{"formula": "YCuAs2", "sg": "P4/nmm", "case": "(100) face, 7.7 Å film", "xc": "DFT (r2SCAN)", "work function [eV]": 4.0}
{"formula": "HfWO4", "sg": "Cmmm", "case": "(010) face, 3.5 Å film", "xc": "DFT-PBEsol", "calculated band gap [eV]": 0.0}
{"formula": "MgZnSSe", "sg": "P3m1", "case": "(11-20) face, 6.0 Å film", "xc": "DFT-PBE", "electron affinity [eV]": 3.4}
{"formula": "zinc oxide (ZnO)", "case": "(10-10) face, 8.4 Å film", "xc": "HSE06@PBE", "ionization energy [eV]": 7.3, "measured": "ionisation energy = 7.82 eV ((10-10) face)"}
{"formula": "C49 zirconium disilicide", "xc": "DFT (r2SCAN)", "remark": "doubtful: it includes the strain energy of another functional's geometry", "energy of formation [eV/atom]": -0.7, "measured": "formation enthalpy = -162 kJ/mol"}
{"formula": "Cd3In", "sg": "R-3m", "case": "(10-10) surface, 3.9 Å film", "xc": "DFT (r2SCAN)", "remark": "doubtful: it includes the strain energy of another functional's geometry", "surface energy [J/m2]": 0.5}
{"formula": "rock-salt rubidium hydride", "xc": "PET-MAD-S 1.6+D3(BJ) (machine-learned potential)", "volume [Å³/atom]": 26, "measured": "volume = 27.50 Å³/atom (diffraction)"}
{"formula": "Ti2InC MAX phase", "xc": "DFT-PBEsol", "energy of formation [eV/atom]": -0.8}
{"formula": "hexagonal rhodium monoboride", "xc": "DFT-PBEsol", "energy of formation [eV/atom]": -0.4}
{"formula": "silica (SiO2)", "sg": "C222_1", "xc": "Vashishta (force field)", "volume [Å³/atom]": 14, "measured": "volume = 15.08 Å³/atom (diffraction)"}
{"formula": "CsCl-type LiHg", "case": "Pb substituting for Hg (PbHg), 1 in 16", "xc": "optB88-vdW", "density of states within about 0.4 eV of the Fermi level [states/eV per atom]": 0.323}
{"formula": "rock-salt niobium carbide", "case": "neutral C vacancy (VC), 32-atom cell, Nb-rich", "xc": "DFT-PBE", "defect formation energy [eV]": -1.1}